Calculated properties

HSE06+D3 run on orthorhombic Sb2Se3, +2% [001] uniaxial strain, lateral dimensions fixed (remark: without LO-TO splitting) finished: highest Γ-point phonon frequency = 243 cm^-1 [observed: unstrained Sb2Se3 (orthorhombic Pbnm, Pnma): highest zone-centre phonon = 213.3 cm⁻¹ (single crystal, Raman spectroscopy)]
r2SCAN run on Ta3TiSi2 (Fmm2), (001) in-plane biaxial strain of +0.5% (remark: without LO-TO splitting) finished: highest Γ-point phonon frequency = 431 cm^-1
r2SCAN run on MgHf2O5 (Cmcm) (remark: without LO-TO splitting) finished: highest Γ-point phonon frequency = 746 cm^-1
PET-MAD-S 1.6 (machine-learned potential) run on MgGaTlSe2Te2 (C2), +4.5% shear strain between [001] and [010] (remark: without LO-TO splitting) finished: highest Γ-point phonon frequency = 266 cm^-1
MACE-MPA-0 (machine-learned potential) run on GaAl3AsBi3 (P3m1), with the lattice vectors of GaAl3AsSb3 (remark: without LO-TO splitting) finished: highest Γ-point phonon frequency = 352 cm^-1
PET-OMAD-S (machine-learned potential) run on Zn4Cu6VTa (I4/mmm) (remark: without LO-TO splitting) finished: highest Γ-point phonon frequency = 259 cm^-1
MACE-MPA-0 (machine-learned potential) run on GdIr3Pt2 (P6/mmm) (remark: without LO-TO splitting) finished: highest Γ-point phonon frequency = 185 cm^-1
MACE-MPA-0 (machine-learned potential) run on OsKCsO4 (I-4) (remark: without LO-TO splitting) finished: highest Γ-point phonon frequency = 859 cm^-1
PBEsol run on Rh2Nb (Cmmm) (remark: without LO-TO splitting) finished: highest Γ-point phonon frequency = 242 cm^-1
PET-OMat-S (machine-learned potential) run on Li2NaAs (R3m) (remark: without LO-TO splitting) finished: highest Γ-point phonon frequency = 430 cm^-1
PBEsol run on SnSiO4 (Cmmm) (remark: without LO-TO splitting) finished: highest Γ-point phonon frequency = 826 cm^-1
PET-OMat-S (machine-learned potential) run on GaLaSe2 (R-3m) (remark: without LO-TO splitting) finished: highest Γ-point phonon frequency = 151 cm^-1
HSE06+D3 run on Li2H6PtO6 (P-3) (remark: without LO-TO splitting) finished: highest Γ-point phonon frequency = 3674 cm^-1
LDA run on CuNiP2 (P-3m1) (remark: without LO-TO splitting) finished: highest Γ-point phonon frequency = 323 cm^-1
PET-OMAD-S (machine-learned potential) run on Au4Y (I4/mmm) (remark: without LO-TO splitting) finished: highest Γ-point phonon frequency = 188 cm^-1
r2SCAN run on Al4Ga3N7 (R3m) (remark: without LO-TO splitting) finished: highest Γ-point phonon frequency = 857 cm^-1